HSE06@PBE predicts that GaInN2 (No. 115) (+3.6% shear deformation between [110] and [001]) has a calculated minimum vertical band gap of 1.305 eV. Experimentally, In0.5Ga0.5N (alloy, wurtzite, P63mc) has a band gap of 1.75 eV (film, 295 K, optical absorption).
mBJ gives Cs2PbSnI6 (P4/m) (at 4 GPa) a calculated minimum vertical band gap of 0.380 eV. Experiment gives Cs2PbSnI6 (alloy, Pnma) a band gap of 1.35 eV (film, optical absorption onset).